DFT results

formula  symmetry  case  measured  method  remark  result
Sn4Mg3La2  Cmce  -  -  r²SCAN  -  magnetic moment 0.00 μB/atom
Li3TcN3  P21/c  interstitial H  -  r²SCAN, against HSE06's band edges  -  E_C − E_D 0.92 eV; ionisation energy of the defect's deepest level with respect to the closer band edge 0.92 eV
ScAg16B15Se32  I-4  -  -  r²SCANh  -  average volume per atom 19.5 Å³ per atom
Sr2Sb2O7  Imma  -  band gap = 3.86 eV  HSE  -  theoretical band gap 3.34 eV
SrBa3N2F2  Cm  (010) surface plane, atoms: as cut  -  DD-RSH-CAM, as a correction to r²SCAN  -  E_vac − E_VBM (DD-RSH-CAM) 3.97 eV; EA (DD-RSH-CAM) 1.01 eV
Al5Mg3Ca4  P63/mmc  -  -  r²SCAN+rVV10  -  magnetic moment 0.00 μB/atom
Zn3Ba  Pmmn  -  -  r²SCAN+rVV10  -  bulk elastic modulus 43 GPa
Hf11N12  P-1  (001) surface plane  -  GGA-PBEsol  -  surface energy per unit area 1.49 J m⁻²
CaTiGeO5  P21/c  -  -  HSE  -  average volume per atom 12.2 Å³ per atom
InRuY2  P4/mmm  -  -  r²SCAN  -  average volume per atom 23.2 Å³ per atom
SnBa3O4  P21/c  (021) surface plane  -  r²SCAN  -  surface energy per unit area 0.51 J m⁻²
WAl6Sr4O16  I-43m  -  -  an estimate of Ce³⁺'s light (r²SCAN+U ΔSCF and a learned potential's force constants, scaled to measurement)  in a strongly distorted host  predicted energy of the 5d–4f luminescence of Ce³⁺ 3.26 eV